Simulation summary

With HSE06+D3(BJ), we obtain for triclinic CH2N4 (space group P1) a theoretical Eg^dir of 7.174 eV. With r2SCAN, we obtain for tetragonal NiRuAl2 (space group I-4m2) a ρ of 6.910 g/cc, an average nearest-neighbour interatomic distance of 2.494 angstrom, an a-axis lattice constant of 3.527 angstrom, a c-axis length of 8.255 angstrom and a Ru-site bond length averaged over the 12 nearest neighbours of 2.641 angstrom. Calculations on tetragonal AgCu8 (space group I4/mmm) with GFN1-xTB (tight binding) yield a C44 of 25.88 GPa, an isotropic Poisson ratio (VRH) of 0.381, a longitudinal sound velocity vl (polycrystalline) of 3.702 km/s, a transverse sound velocity vt of the polycrystalline aggregate of 1.625 km/s and a Debye temperature derived from elastic moduli of 224.1 K. With LDA, we obtain for trigonal ZrPtSe3Te (space group P3m1) a mean density of states in a window of roughly ±0.2 eV centred on EF of 0.237 states/eV per atom. Calculations on orthorhombic ZrGeO4 (zirconium germanate) (space group Cmmm) (+1.5% biaxial strain in the (001) plane) with r2SCAN yield a distance from zirconium to the furthest atom in its first coordination sphere of 2.156 angstrom and an out-of-plane strain ε⊥ for the (001) orientation of -0.937 %. With HSE06, we obtain for KCaScF6 (space group P-6) a bulk modulus B of 84 GPa. With PET-OMat-S (machine-learned potential), we obtain for tetragonal Mg3HfPd4 (space group P4/mmm) a C44 of 50.45 GPa and an isotropic Poisson ratio (VRH) of 0.397. Calculations on orthorhombic Zr2Co2Ag (space group Immm) (+1.5% biaxial strain in the (001) plane, other dimensions held) with HSE06 (remark: doubtful: it relaxed to a cell whose proportions differ from the given one's by over 8%) yield a mean density of states in a window of roughly ±0.2 eV centred on EF of 0.543 states/eV per atom, a spin polarization near the Fermi level of -7.92 %, a largest single-site spin moment (m_max) of 1.751 μ_B, an E_strained − E_unstrained of 5.792 meV atom⁻¹ and a mean in-plane stress (negative in compression) of 3.404 GPa. With HSE06, we obtain for AlB2-type HfB2 (space group P6/mmm) (+0.75% biaxial strain in the (10-10) plane) a theoretical band gap of 0.00 eV. In the lab, unstrained HfB2 (P6/mmm) shows a band gap of 0 eV (a metal, no gap). Calculations on cubic V6SnSb (space group Pm-3) with PBEsol (remark: without LO-TO splitting) yield a top zone-centre optical mode of 274 cm⁻¹. With r2SCAN, we obtain for CuMg2AlS4 (space group I-4) a CBM effective mass of 0.27 m0. With MS1, we obtain for trigonal HfTiSnO6 (space group P312) an E_form of -2.79 eV/atom. Calculations on cubic Laves phase ZrCo2 (+0.8% uniaxial strain along [001]) with LDA yield an atomic volume of 12.8 Å3/atom. In experiments on unstrained ZrCo2 (Fd-3m), the volume is 13.89 Å³/atom (diffraction). Calculations on cubic PtSe2 (platinum diselenide) (space group Fd-3m) (on the lattice of PtS2) with r2SCAN0 yield a theoretical band gap of 1.50 eV. Measurements on PtSe2 (1T, P-3m1) find a band gap of 0.62 eV (film, bilayer, scanning tunneling spectroscopy). With PBEsol, we obtain for tetragonal AlPS4 (aluminum thiophosphate) (space group I-4) a bulk modulus B of 25 GPa. With r2SCAN, we obtain for KRuF6 (space group P312) a lowest optical phonon frequency at Γ (imaginary shown as negative) of 11.41 cm⁻¹. With r2SCAN, we obtain for tetragonal Be2CuAlTe4 (space group I-42m) (at 1.5 GPa) (remark: without LO-TO splitting) a top zone-centre optical mode of 480 cm⁻¹. Calculations on Mo2GeSi3 (space group C2) with PBEsol yield a longitudinal sound velocity vl (polycrystalline) of 7.126 km/s, a transverse sound velocity vt of the polycrystalline aggregate of 4.027 km/s and a Debye temperature derived from elastic moduli of 558.2 K. With PET-OMat-S (machine-learned potential), we obtain for monoclinic Sn2Ge2S3Se (space group Cm) an atomic volume of 24.3 Å3/atom. With PBEsol, we obtain for orthorhombic CrAu2 (space group Fmmm) an atomic volume of 15.9 Å3/atom. Calculations on cubic TiAgZnAl (space group F-43m) with SevenNet-l3i5 (machine-learned potential) (remark: without LO-TO splitting) yield a top zone-centre optical mode of 209 cm⁻¹. Calculations on Zr3N2 (space group R-3m) (-2.4% uniaxial strain along [1-100]) with rev-vdW-DF2 yield a theoretical band gap of 0.00 eV. With r2SCAN, we obtain for tetragonal CaCo2Si2 (space group I4/mmm) a lowest optical phonon frequency at Γ (imaginary shown as negative) of 217.6 cm⁻¹. With HSE06, we obtain for tetragonal Hf2Ga (space group I4/mmm) a theoretical band gap of 0.00 eV. Measurements on Hf2Ga (C16 (Al2Cu type), I4/mcm) find a band gap of 0 eV (a metal, no gap).